formula & space group & system & method & theoretical min. direct gap [eV] & experimental value \\
\hline
AlN & F-43m & -3% biaxial strain in the (001) plane & DSH & 6.446 & AlN (F-43m): smallest direct gap = 5.93 eV (film, spectroscopic ellipsometry) \\
RbIO3 & R3m & - & evGW0@r2SCAN & 5.106 & band gap = 4.0 eV (powder) \\
Hf2 S1 Se5 Sn1 & P3m1, trigonal & +0.8% [11-20] uniaxial strain & rVV10 & 0.911 & - \\
GaSnIO6 & P312 & - & DFT-HSE06 & 2.328 & - \\
Be1 Cd3 Te4 & Amm2, orthorhombic & - & DD-RSH-CAM & 2.068 & - \\
BaCN$_2$ (barium cyanamide) & R-3m, rhombohedral & +1% isotropic strain within the (0001) plane & DFT-PBEsol & 3.916 & - \\
Au1 Br2 Cl1 Na4 & P2/m, monoclinic & - & RS-DDH & 3.845 & - \\
Al3 In1 Te4 & P6$_3$mc, hexagonal & - & rVV10 & 0.848 & - \\
In1 N3 Sc2 & Immm, orthorhombic & +0.8% isotropic strain within the (010) plane & TASK & 2.470 & - \\
CsAsN2 & Fd-3m & - & N12-SX & 1.571 & - \\
Hf1 N2 O1 Ti1 & I4mm, tetragonal & - & HSE12 & 2.922 & - \\
Br6 Ca1 Cd1 In1 Na1 & R3, rhombohedral & - & HSE03+SOC & 3.343 & - \\
Ag2 Mg2 P4 Sr3 & P-3m1, trigonal & +1% isotropic strain within the (10-10) plane & TASK & 1.493 & - \\
C1 N2 O2 Y2 & P6$_3$/mmc, hexagonal & +1.5% [0001] uniaxial strain & DFT-HSE06 & 5.172 & - \\
orthorhombic zinc germanium nitride & Pna2$_1$, orthorhombic & uniaxial [100] strain of +2%, laterally clamped & DFT-HSE06 & 3.158 & unstrained ZnGeN2 (Pna21): band gap = 3.2 eV (powder, diffuse reflectance at room temperature) \\
InSe (indium monoselenide) & C2/m, monoclinic & -3% [001] uniaxial strain & DFT (LDA) & 1.107 & unstrained InSe (rhombohedral, R3m): smallest direct gap = 1.35 eV \\